formula & space group & theory & formation energy [eV/atom] & measured \\
\hline
copper titanium iodide (Cu5Ti2I13) & P1 & r2SCAN+rVV10 & -0.48 & - \\
orthorhombic lanthanum tantalate & - & r2SCAN meta-GGA & -3.52 & - \\
sodium plutonium fluoride (NaPuF4) & P3 & r2SCAN meta-GGA & -3.77 & - \\
yttrium nickel boride (YNi6B4) & P-6m2 & r2SCAN meta-GGA & -0.34 & - \\
KCr3Se3S2 & P21/m & DFT (PBE) & -0.77 & - \\
calcium magnesium selenide (Ca3MgSe4) & I4/mmm & HSE06 hybrid DFT & -1.98 & - \\
GdMgAu2 & Fm-3m & r2SCAN+rVV10 & -0.74 & - \\
Tl2ThCl6 & Fm-3m & r2SCAN meta-GGA & -1.91 & - \\
Rb2ThBr6 & Fm-3m & r2SCAN+rVV10 & -2.01 & - \\
intermetallic UNi2 & P6/mmm & r2SCAN meta-GGA & -0.12 & UNi2 (P63/mmc): formation enthalpy = -113.7 kJ/mol, or -0.3927 eV/atom (295 K, solution calorimetry in liquid aluminium) \\
potassium titanium telluride (KTiTe2) & P-6m2 & r2SCAN meta-GGA & -0.98 & - \\
lithium copper cobalt oxide (Li2Cu2Co5O10) & P-3m1 & r2SCAN meta-GGA & -1.37 & - \\
LiMn2Ge & P4/nmm & r2SCAN meta-GGA & -0.17 & - \\
Cs2Mn7Sb4Te2 & Cmm2 & r2SCAN+rVV10 & -0.48 & - \\
Cs3(OH)3·2H2O & Imm2 & r2SCAN+rVV10 & -1.35 & - \\
rubidium beryllium phosphide (Rb4BeP2) & R-3m & r2SCAN meta-GGA & -0.48 & - \\
lithium iron tungsten oxide (LiFe2WO6) & Fdd2 & r2SCAN+U & -1.92 & - \\
zirconium osmium silicide (Zr4Os5Si3) & Amm2 & DFT (PBE) & -0.53 & - \\
fluorite-type lutetium dihydride & Fm-3m & r2SCAN meta-GGA & -0.76 & formation enthalpy = -49.5 kcal/mol (from dissociation pressures) \\
SrTa2O6 (strontium metatantalate) & Aea2 & DFT (PBE) & -2.99 & - \\
Bi2AcO4Br & P4/mmm & r2SCAN+rVV10 & -2.14 & - \\
barium lanthanum titanium oxide (BaLaTi2O6) & P4/mmm & DFT (PBE) & -3.17 & - \\
sodium molybdenum fluoride (NaMo2F6) & Cmme & r2SCAN+U & -2.45 & - \\
calcium iron niobium oxide (Ca2FeNbO6) & R3 & PBE+U & -2.87 & - \\
intermetallic Pd2Be & I4/mmm & r2SCAN meta-GGA & -0.50 & - \\
neptunium plutonium boride (NpPuB8) & Cmmm & r2SCAN meta-GGA & -0.60 & - \\
tantalum tungsten nitride (Ta2WN2) & I4/mmm & r2SCAN meta-GGA & -0.95 & - \\
OSr2Te & P4/nmm & HSE06 hybrid DFT & -2.36 & - \\
GdMg3Ir5B & P2/m & r2SCAN meta-GGA & -0.45 & - \\
perovskite calcium manganate & Pnma & DFT-LDA & -2.63 & formation enthalpy = -1238 kJ/mol (powder) \\
calcium bismuth fluoride (Ca2BiF7) & I4/mmm & HSE06 hybrid DFT & -3.32 & - \\
Ba2F2Te & P4/mmm & r2SCAN+rVV10 & -3.36 & - \\